Calculations on Cu3O [P-31m] with DFT-PBEsol yield a density of states within about 0.2 eV of the Fermi energy of 0.237 states/eV per atom. With MACE-MPA-0 (machine-learned potential), we obtain for AgGaGe₅ [P4/mmm] a frequency of the lowest Γ-point optical mode (negative values denote imaginary frequencies) of -46.90 cm-1. Calculations on HgNi [Pm3̄m] (using the AuNi cell parameters) with DFT-r2SCAN (remark: without LO-TO splitting) yield a highest Γ-point phonon frequency of 214 cm-1. With DFT-HSE06, we obtain for Sc4PAs3 [Cmmm] (-1.5% uniaxial strain along [010]) a calculated electronic band gap of 0.00 eV. With LAK, we obtain for Zr₂N [P4₂/mnm] a mean atomic volume of 16.7 Å³ per atom. With MN12-SX, we obtain for ordered GaAs₀.₅P₀.₅ [P4̄m2] (m/n superlattice, m = 3, n = 3) a calculated electronic band gap of 1.85 eV. As measured, GaAs0.5P0.5 (alloy, F-43m) has a band gap of 2.0 eV (300 K). With PBEsol+D3, we obtain for Au₂SiS₃ [Cmc2₁] a hole eff. mass (directional harmonic avg.) of 0.783 mₑ. With optB86b-vdW, we obtain for InClBr2 [P1] a calculated E_g (direct) of 2.730 eV.